Within LAK, a neutral oxygen-site vacancy (next to 2 Ti) in CaIrO₈Ti₂ (space group Cmmm) (24-atom supercell, referenced to the pure elements) (remark: doubtful: it includes the strain energy of another functional's geometry) is found to have a defect formation energy of 0.88 eV.
Within r²SCAN+D4, a (110)-oriented CdLi₂Tl surface (space group F4̄3m) (9.5 Å thick) (remark: doubtful: it includes the strain energy of another functional's geometry) is found to have a surface energy per unit area of 0.75 J m⁻².
a (110)-oriented AlCoHfIr surface (space group F4̄3m) (4.3 Å thick) was studied in PBEsol+DMFT, where its largest long-lived d-shell local moment in the paramagnetic state equals 0.181 Bohr magnetons, its largest instantaneous d-shell magnetic moment equals 1.430 Bohr magnetons and its quasiparticle mass enhancement factor m*/mb equals 1.236.
Within r²SCAN, AlGa₃In₆P₁₀ (space group Pm) is found to have a directionally averaged hole effective mass (harmonic mean) of 0.217 mₑ and an energy of mixing ΔE_mix (reference states: In₃Al₂P₅ and In₃Ga₂P₅, both in space group R3m) of 0.308 meV/atom.
Within r²SCAN+SOC, a (101)-oriented Cu₄RhZn₅ surface (space group P4/mmm) (5.8 Å thick) is found to have a work function φ of 4.24 eV.
In₃O₁₄ScSi₄ (space group R3̄m) was studied in GGA-PBEsol, where its average high-frequency dielectric constant equals 4.276, its isotropically averaged refractive index n(λ → ∞) equals 2.068 and its linear birefringence (e-ray index minus o-ray index) equals -0.015.
Within HSE, neutral antisite ruthenium on the rhodium sublattice (site 1 of 2) in Al₄Rh₃Ru (space group Pmmm) (32-atom simulation cell) is found to have an electronic DOS in a window of about ±0.4 eV centered on the Fermi energy of 0.160 states/eV per atom.
Within HSE, a neutral S-on-Se antisite (site 5 of 5) in CdZn5SSe5 (space group Cm) (36-atom cell) is found to have a calculated maximum gap around the Fermi energy of 2.240 eV and a calculated occupied-unoccupied gap of 2.240 eV.
MoCo5 (space group P-62m) was studied in LDA (remark: doubtful: it includes the strain energy of another functional's geometry), where its formation energy per atom equals 0.00 eV atom⁻¹.
Within B3LYP, indium incorporated on the germanium sublattice in germanium(IV) sulfide (GeS₂) (space group P4₂/nmc) (1 in every 18 substituted) (remark: doubtful) is found to have a net spin magnetisation per cell of 1 Bohr magnetons.
Within GGA-PBEsol, a (110) film of Fe4CoAl (about 8 Å thick, with Sn for the outermost Al) is found to have a work function φ of 4.69 eV.
Within LDA, Ge substituting for In (site 2 of 6) in In6NP3As2 (space group Pm) (1 in 12) (remark: doubtful: it includes the strain energy of another functional's geometry) is found to have an energy of substitution of 0.30 eV.
SeTe₂Zn₃ (space group P6₃mc) was studied in GGA-PBEsol, where its Debye temperature (elastic) equals 233.1 K.
LiNbO3-type ZnTiO3 (space group R3c) was studied in rigid-ion Morse (force field), where its bulk modulus B0 equals 203 GPa.
a (010)-oriented As₅La₆P surface (space group C2/m) (12.9 Å thick) was studied in r²SCAN (remark: doubtful: the gap is so narrow that the bands may be crossed or inverted), where its calculated minimum direct energy gap equals 0.428 eV.
A neutral aluminum self-interstitial in AlLa₂Si (space group Amm2) (48-atom supercell, referenced to the pure elements) was studied in r²SCAN+SOC, where its defect formation energy equals 1.95 eV.
The (100) surface of CdZn3O4 (space group I-42m) (7.0 Å film) was studied in HSE, where its calculated bandgap energy equals 1.51 eV. When CdZn3O4 (alloy, P63mc) is measured, the band gap is 2.46 eV (film, near-band-edge luminescence).
Ba₄O₁₂RuTa₂Zr (space group R3̄m) was studied in GGA-PBEsol, where its max. Γ phonon freq. (computed cell) equals 839.0 cm⁻¹.
A neutral H interstitial in Y2Pd2Al (space group P4/mbm) (30-atom cell) was studied in r²SCAN, where its electronic DOS in a window of about ±0.4 eV centered on the Fermi energy equals 0.564 states/eV per atom.
a (100)-oriented Cd₃Se₄Sn surface (space group I4̄2m) (15.6 Å thick) was studied in HSE, where its calculated minimum direct energy gap equals 0.631 eV.
Within PBEsol+D3, the (100) surface of RbSnCl3 (space group P21/m) (5.5 Å film) is found to have an ionization potential (IP) of 6.36 eV.
A neutral Ba vacancy (8-fold site) in BaBr2F8 (space group I-4) (44-atom cell) was studied in GGA-PBEsol, where its calculated maximum gap around the Fermi energy equals 3.382 eV and its calculated occupied-unoccupied gap equals 0.000 eV.
A neutral potassium-site vacancy in Ag₃K₂RbSb₂ (space group R3̄m) (32-atom supercell, referenced to the pure elements) was studied in PET-OMat-S (machine-learned potential), where its defect formation energy equals 1.23 eV.
A neutral vanadium-site vacancy in Nb₆PtV (space group I4/mmm) (32-atom supercell, referenced to the pure elements) was studied in GGA-PBEsol, where its defect formation energy equals 1.97 eV.